Calculations on Ca3P2 [P-3m1] with DFT (LDA) yield a computed smallest direct gap of 1.579 eV.
With DFT (PBEsol), we obtain for AgTi [P-3m1] (m/n superlattice, m = 2, n = 2) a resistivity from phonons at 300 K (in the basal plane) of 80.72 μΩ cm, a resistivity from phonons at 300 K (along c) of 83.34 μΩ cm, an electron-phonon coupling constant λ of 0.742 and an electrons' mean free path at 300 K of 2.091 nm.
With PET-MAD-S 1.6+D3(BJ) (machine-learned potential), we obtain for MgS [P42/mnm] a mean lattice thermal conductivity at 300 K of 17.30 W/(m K), a lattice thermal conductivity across the c axis at 300 K of 15.64 W/(m K), a lattice thermal conductivity along the c axis at 300 K of 20.63 W/(m K) and a mean lattice thermal conductivity at 300 K with a single isotope of each element of 17.81 W/(m K).
Calculations on PbHfO3 [P21/m] with PET-OMAD-S (machine-learned potential) yield a bulk modulus of 80 GPa. When PbHfO3 (orthorhombic perovskite, Pbam) is measured, the bulk modulus is 142 GPa.
With hybrid DFT (HSE06), we obtain for Bi2Mg4O [I4/mmm] a formation energy of -0.93 eV per atom.
Calculations on kotulskite (PdTe) [P63/mmc] (+2.4% (10-10) biaxial strain, out-of-plane dimension fixed) with DFT (PBEsol) yield a lowest optical phonon at the zone centre (negative if imaginary) of 63.72 cm⁻¹, an electron-phonon coupling constant λ of 0.739 and an electrons' mean free path at 300 K of 4.491 nm. In the lab, unstrained PdTe (P63/mmc) shows an electron–phonon coupling constant of 0.7 (polycrystal, by McMillan's formula, McMillan formula from Tc and a Debye temperature of 200 K).
Calculations on Cd2YSbO6 [R3] ([0001]–[11-20] shear strain: +1.5%) with DFT (PBEsol) yield a lowest optical phonon at the zone centre (negative if imaginary) of 86.50 cm⁻¹.
With MACE-MPA-0 (machine-learned potential), we obtain for SnSrLi2Te4 [I-42m] a bulk modulus of 25 GPa.
Calculations on ordered Cs0.5K0.5LiSe [P4mm] with DFT (r2SCAN) yield a volume of 27.5 Å³ per atom.
With BEEF-vdW, we obtain for Ni2ZrP2 [I4/mmm] a density of states within about 0.2 eV of the Fermi level of 0.413 states/eV per atom.
Calculations on Ga2RhIn3 [Immm] with MS-PBEl yield a formation energy of -0.16 eV per atom.
Calculations on AgNi5 [P4/mmm] with r2SCAN+SOC yield a density of states within about 0.2 eV of the Fermi level of 1.163 states/eV per atom, a largest spin moment on one atom of 0.753 μB and a largest orbital moment on one atom, in size of 0.057 μB.
Calculations on NiTe [R-3m] (under uniaxial strain of -1% in the [1-100] direction) with r2SCAN+D3(BJ) yield a volume of 20.8 Å³ per atom. As measured, unstrained NiTe (P63/mmc) has a volume of 18.15 Å³/atom (diffraction).
With AM05, we obtain for PtGeS2Se [C2/m] (remark: doubtful: it includes the strain energy of another functional's geometry) a formation energy of -0.29 eV per atom.
Calculations on Zn3Be3S5Se [P3m1] (+2% (0001) biaxial strain, out-of-plane dimension fixed) with DFT (PBEsol) yield a static dielectric constant of 8.8.
With SevenNet-0 (machine-learned potential), we obtain for CsSiO6I [P312] a bulk modulus of 53 GPa.
Calculations on Ga2Se2Te [I41md] (-3% uniaxial deformation along [001], cell otherwise fixed) with hybrid DFT (HSE06) yield a computed smallest direct gap of 2.792 eV.
With DFT (PBEsol), we obtain for GaIn2Na3O6 [C2/m] (remark: without LO-TO splitting) a highest zone-center phonon of 507 cm⁻¹.
Calculations on Cd2Au2La [I4/mmm] (at the lattice parameters of LaAu2Ag2) with hybrid DFT (HSE06) yield a computed band gap of 0.00 eV.
Calculations on SnFBr [P4/nmm] with DFT (r2SCAN) yield a volume of 22.0 Å³ per atom.
With DFT (PBEsol), we obtain for SnCdPb2Se4 [R-3m] a bulk modulus of 58 GPa.
With PET-OMAD-S (machine-learned potential), we obtain for SnPt2La [R-3m] a volume of 22.1 Å³ per atom.
Calculations on Cu2PdPt [Fm-3m] with DFT (PBEsol) yield a density of states within about 0.2 eV of the Fermi level of 1.250 states/eV per atom, a mean Fermi velocity of 2.323 10⁵ m/s, a shear modulus (Hill average) of 40.07 GPa, a Young's modulus (Hill average) of 112.9 GPa, an elastic constant C11 of 213.1 GPa and an elastic constant C12 of 202.4 GPa.
Calculations on ordered GaAs0.75Sb0.25 [Amm2] with DFT (r2SCAN) (remark: without LO-TO splitting) yield a highest zone-center phonon of 259 cm⁻¹.